Simulation summary

Formula; Space group; Case; Functional; Computed direct band gap [eV]; expt.
Sc3AlO6; R3; -; PBEsol; 4.489; -
wurtzite GaP; P6₃mc; (0001) plane strained biaxially by -1.5%; GW (G0W0 from PBE); 2.294; GaP (P63mc): band gap = 2.19 eV (nanostructure, film, 10 K, photoluminescence excitation)
YGa2N3; P21/m; -; PBEsol; 1.163; -
trigonal PbCdS₂; P3m1; -; PBE0@PBE; 3.188; -
ordered W₀.₅Mo₀.₅Se₁.₅Te₀.₅; -; nanosheet, uniaxial strain of -1.5% parallel to the shortest primitive vector; HSE06@PBE; 1.882; -
trigonal ordered In₀.₅Al₀.₅N; P3m1; +1.5% (0001) biaxial strain, out-of-plane dimension fixed; GW (G0W0 from PBE); 1.972; In0.5Al0.5N (alloy, wurtzite, P63mc): optical gap = 2.56 eV (film, sputtered on sapphire, degenerate n-type 10^20-10^21 cm-3, Burstein-Moss shifted)
orthorhombic SbSBr; Pnma; +2.25% (001) biaxial strain, out-of-plane dimension fixed; HSE06@PBE; 2.533; unstrained SbSBr (Pnma): band gap = 2.2 eV
Ga5AlN6; R3; -0.5% uniaxial strain along [0001]; HSE06@PBE; 3.577; -
CsSnI2Br perovskite; P4/mmm; -; SCAN; 0.373; CsSnI2Br (alloy, Pm-3m): band gap = 1.37 eV (film, optical absorption onset)
trigonal Cd₂BeS₃; P3m1; -; PBEsol; 1.502; -
trigonal Se; P3₂21; pressure: 4.5 GPa; HSE06; 0.639; Se (β, P21/c) at ambient pressure: band gap = 1.74 eV
tetragonal CaPbTe₂; P4/mmm; (001) plane strained biaxially by +0.8%; PBE0@PBE; 2.056; -